We ran HSE06 on Ta2PbO6 (P4/mmm) (+2.25% strain along [001], no Poisson relaxation) and found that its theoretical band gap is 3.15 eV.
When Hg3ZnSe4 (Amm2) is calculated with PBEsol, the lowest optical-branch frequency at the BZ center (negative for an imaginary mode) is 14.04 cm-1.
We ran MACE-MPA-0 (machine-learned potential) on AlInMgO4 (Imma) and found that its ΔEf is -2.51 eV atom⁻¹.
When MnCrNb2 (Fm-3m) (+2% uniaxial strain parallel to [001]) is calculated with LDA, the theoretical band gap is 0.00 eV.
When GaScCO (P63mc) is calculated with MS0, the hole effective mass (harmonic mean over directions) is 0.503 mₑ.
When Pt2MgSrSi2 (P-3m1) is calculated with BLYP+SOC (remark: doubtful: it includes the strain energy of another functional's geometry), the ΔEf is -0.80 eV atom⁻¹.
When TiZrTe4 (P2/m) (+3.6% shear, axes [010] and [100]) is calculated with vdW-DF3-opt1 (remark: doubtful), the electronic density of states near the Fermi level (within about 0.2 eV) is 0.360 states/eV per atom.
When Al2BP2As (P3m1) is calculated with PET-MAD-S 1.6+D3(BJ) (machine-learned potential), the arithmetic mean of the Voigt and Reuss shear moduli is 60.82 GPa, the VRH-averaged elastic modulus E is 150.3 GPa, the C11 is 174.7 GPa, the C12 is 50.91 GPa, the C13 is 44.85 GPa and the C33 is 226.7 GPa.
When Pt4YMg (F-43m) is calculated with LDA, the electronic density of states near the Fermi level (within about 0.2 eV) is 0.426 states/eV per atom.
When VTa2HfC3 (R3m) is calculated with SevenNet-0 (machine-learned potential), the ΔEf is -0.59 eV atom⁻¹.
When AsSeCl (P3m1) (at a pressure of 2 GPa) is calculated with LDA, the lowest optical-branch frequency at the BZ center (negative for an imaginary mode) is 128.3 cm-1.
We ran r²SCAN on InLi5O4 (C2/m) and found that its average distance from Li to its 4 nearest neighbors is 1.982 Å.
We ran r2SCAN+rVV10 on Pb2TeBr2 (C2/m) and found that its cell length a is 7.797 Å, its b-axis length is 4.502 Å, its c-axis lattice parameter is 10.25 Å, its D_calc is 6.696 g/cm^3, its average nearest-neighbor distance is 3.087 Å and its average distance from Pb to its 6 nearest neighbors is 3.146 Å.
When Sr2As2O2Te3 (C2/m) is calculated with HSE06, the ΔEf is -1.34 eV atom⁻¹.
We ran PBEsol on Sc3Cu3SeS5 (P31m) (fixed Cu3Al3SeS5 cell) and found that its lowest optical-branch frequency at the BZ center (negative for an imaginary mode) is -43.34 cm-1.
We ran PBEsol on ScRbTe2 (R-3m) (remark: doubtful) and found that its static dielectric constant κ is 16.1.
When Li2SrSnTeSe3 (Cm) is calculated with r2SCAN+D3(BJ)-ATM (remark: doubtful: it includes the strain energy of another functional's geometry), the ΔEf is -1.25 eV atom⁻¹.
We ran PBEsol on Rb2CsAs (Fm-3m) and found that its hole effective mass (harmonic mean over directions) is 0.767 mₑ, its arithmetic mean of the Voigt and Reuss shear moduli is 7.19 GPa, its VRH-averaged elastic modulus E is 18.42 GPa, its C11 is 19.13 GPa and its C12 is 11.53 GPa.
We ran PET-OMat-S (machine-learned potential) on SnPb3Se3Te (R3m) (biaxially strained by -1% in the (0001) plane) and found that its lowest optical-branch frequency at the BZ center (negative for an imaginary mode) is 19.85 cm-1.
We ran PBEsol on BiSrBaAsO6 (R3) and found that its volume per atom is 14.0 Å3/atom.
When AuRbSe2O8 (P-1) is calculated with MACE-MPA-0+D3(BJ) (machine-learned potential), the volume per atom is 17.3 Å3/atom. Measurements on AuRbSe2O8 (C2/m) find a volume of 15.55 Å³/atom (diffraction).
When ZrNb2Se4Te2 (P3m1) is calculated with rVV10 (remark: without LO-TO splitting), the highest optical phonon frequency at Γ is 269 cm-1.
We ran r2SCAN+SOC on AgK2Rb3Sb2 (R-3m) and found that its electron band mass is 0.20 mₑ.
We ran r²SCAN on TiIrPtNi (Pmmm) and found that its cell length a is 3.657 Å, its b-axis length is 3.812 Å, its D_calc is 15.05 g/cm^3 and its average nearest-neighbor distance is 2.641 Å.
When BeTlAlSe4 (I-4) is calculated with r²SCAN, the D_calc is 5.314 g/cm^3, the average nearest-neighbor distance is 2.335 Å, the cell length a is 5.701 Å, the c-axis lattice parameter is 10.70 Å and the mean Tl-site bond distance (CN = 4) is 2.674 Å.
We ran rVV10 on CrGa2Se4 (P-3m1) and found that its lowest optical-branch frequency at the BZ center (negative for an imaginary mode) is 26.38 cm-1.
We ran r²SCAN on MgZn5O6 (P-3m1) (-0.5% uniaxial strain along [0001]) and found that its lowest optical-branch frequency at the BZ center (negative for an imaginary mode) is 69.20 cm-1, its one-third of the trace of the high-frequency dielectric tensor is 4.390 and its n∞ (orientational average) is 2.095.
When SnPb (R-3m) (-2% uniaxial strain parallel to [1-100]) is calculated with r2SCAN+SOC, the electronic density of states near the Fermi level (within about 0.2 eV) is 0.138 states/eV per atom.
We ran PBEsol+SOC on Ni5Co (P-62m) and found that its electronic density of states near the Fermi level (within about 0.2 eV) is 1.517 states/eV per atom, its largest atomic spin magnetic moment is 1.786 μB and its maximum magnitude of the site-projected orbital moment is 0.074 μB.
When TlYSSe (P-6m2) (-2.4% uniaxial strain parallel to [0001]) is calculated with r²SCAN, the strain energy Es is 3.372 meV atom⁻¹ and the axial stress under uniaxial loading (tensile positive) is -1.612 GPa.
We ran CHGNet 0.3.0 (machine-learned potential) on CrTi4 (I4/m) (biaxially strained by -3% in the (001) plane) (remark: without LO-TO splitting) and found that its highest optical phonon frequency at Γ is 189 cm-1.
When Ge3SiO8 (R-3) is calculated with PBEsol, the volume per atom is 8.4 Å3/atom.